Computed values

According to PBE+U, weberite-type FeMgNa₂F₇ has a unit-cell parameter a of 7.279 Å, a b-axis lattice constant of 10.40 Å and a lattice parameter c of 7.564 Å. Experiment gives it a = 7.25, b = 10.26, c = 7.49 Å (powder, on the paper's own axes).

At the PBE+U level, Ni₂Na₂F₇ in Imma shows a unit-cell parameter a of 7.236 Å, a b-axis lattice constant of 10.28 Å and a lattice parameter c of 7.477 Å.

According to GGA-PBEsol, Ta₂LiKO₆ in R32 has a unit-cell parameter a of 5.490 Å, a lattice parameter c of 13.74 Å, a ρ of 6.999 g/cm³, a mean nearest-neighbour (NN) spacing of 2.071 Å, a shortest Ta nearest-neighbour distance of 1.972 Å and a longest Ta–X distance (X = first-shell neighbor) of 1.998 Å.

According to GGA-PBEsol, CO2 in P3221 (at 2.5 GPa) has a unit-cell parameter a of 4.008 Å, a lattice parameter c of 4.581 Å, a ρ of 3.440 g/cm³, a mean nearest-neighbour (NN) spacing of 1.391 Å, a shortest C nearest-neighbour distance of 1.391 Å and a longest C–X distance (X = first-shell neighbor) of 1.397 Å. As measured, CO2 (cubic, Pa-3) at ambient pressure has a density of 1.56 g/cm³ (194 K).

According to GGA-PBEsol, Al₃CuNiCo in P3m1 has a unit-cell parameter a of 4.057 Å, a lattice parameter c of 5.024 Å, a ρ of 6.077 g/cm³ and a mean nearest-neighbour (NN) spacing of 2.460 Å.

At the GGA-PBEsol level, body-centered cubic elemental tantalum shows a unit-cell parameter a of 3.284 Å, a ρ of 16.96 g/cm³ and a mean nearest-neighbour (NN) spacing of 2.844 Å. In experiments on it, a = 3.306 Å (bcc, 293 K) and the density is 16600 kg/m³ (at STP).

At the r²SCAN level, rubidium tetrafluoroaluminate in P4/mbm shows a unit-cell parameter a of 5.103 Å, a lattice parameter c of 6.290 Å, a ρ of 3.821 g/cm³, a mean nearest-neighbour (NN) spacing of 1.977 Å and a d_min(Al–any atom) of 1.766 Å. Experimentally, it has a = 5.123, c = 6.282 Å (diffraction).

At the r²SCAN level, ZnMgO₂ in Cm shows a unit-cell parameter a of 10.68 Å, a b-axis lattice constant of 3.233 Å, a lattice parameter c of 9.077 Å, a ρ of 4.273 g/cm³, a mean nearest-neighbour (NN) spacing of 1.966 Å and a conventional unit cell angle β of 115.1 °.

According to r²SCAN, Ca₃H₂I₄ in I4/mmm (P = 1.5 GPa) has a unit-cell parameter a of 8.793 Å, a lattice parameter c of 8.366 Å, a ρ of 3.234 g/cm³, a mean nearest-neighbour (NN) spacing of 2.619 Å, a shortest I nearest-neighbour distance of 3.040 Å and a longest I–X distance (X = first-shell neighbor) of 3.109 Å.

At the r²SCAN level, YTaO4 in P-4m2 shows a unit-cell parameter a of 3.568 Å, a lattice parameter c of 5.385 Å, a ρ of 8.085 g/cm³, a mean nearest-neighbour (NN) spacing of 2.099 Å and a d_min(Ta–any atom) of 2.022 Å. Measurements on YTaO4 (phase not stated) find a density of 7.5 g/cm³ (Nb-activated phosphor).

According to DFT-LDA, Ti₄CaSrBa₂O₁₂ in I4/mmm ((110)-plane biaxial strain: +1%) has a unit-cell parameter a of 5.501 Å, a lattice parameter c of 15.67 Å, a ρ of 5.505 g/cm³, a mean nearest-neighbour (NN) spacing of 2.093 Å, a shortest Ti nearest-neighbour distance of 1.908 Å and a longest Ti–X distance (X = first-shell neighbor) of 2.009 Å.

At the PBE+U level, V₂MnP₂O₁₀ in Fdd2 shows a unit-cell parameter a of 11.44 Å, a b-axis lattice constant of 16.15 Å and a lattice parameter c of 7.251 Å.

At the GGA-PBEsol level, Ta₂RuFePb₄O₁₂ in I4/mmm shows a unit-cell parameter a of 5.631 Å, a lattice parameter c of 16.06 Å, a ρ of 10.04 g/cm³, a mean nearest-neighbour (NN) spacing of 2.114 Å, a shortest Pb nearest-neighbour distance of 2.654 Å and a longest Pb–X distance (X = first-shell neighbor) of 3.011 Å.

At the rev-vdW-DF2 level, Sn₂OH₂ in C2/m shows a unit-cell parameter a of 9.050 Å, a b-axis lattice constant of 7.691 Å, a lattice parameter c of 4.879 Å, a ρ of 5.015 g/cm³, a mean nearest-neighbour (NN) spacing of 2.003 Å and a conventional unit cell angle β of 95.00 °.

According to GGA-PBE, AuLi₂Ge in F4̄3m (P = 3 GPa) has a unit-cell parameter a of 6.167 Å, a ρ of 8.027 g/cm³, a mean nearest-neighbour (NN) spacing of 2.671 Å, a shortest Ge nearest-neighbour distance of 2.671 Å, a longest Ge–X distance (X = first-shell neighbor) of 2.671 Å and a relative change in volume ΔV/V_0 of -4.122 %. Experimentally, AuLi2Ge (F-43m) at ambient pressure has a = 6.17 Å (diffraction).

According to GGA-PBEsol, CrTi₂N₃ in Immm ((001)-plane biaxial strain: -1.6%) has a unit-cell parameter a of 2.910 Å, a b-axis lattice constant of 4.110 Å, a lattice parameter c of 8.885 Å, a ρ of 5.930 g/cm³, a mean nearest-neighbour (NN) spacing of 2.048 Å and a shortest Cr nearest-neighbour distance of 2.055 Å.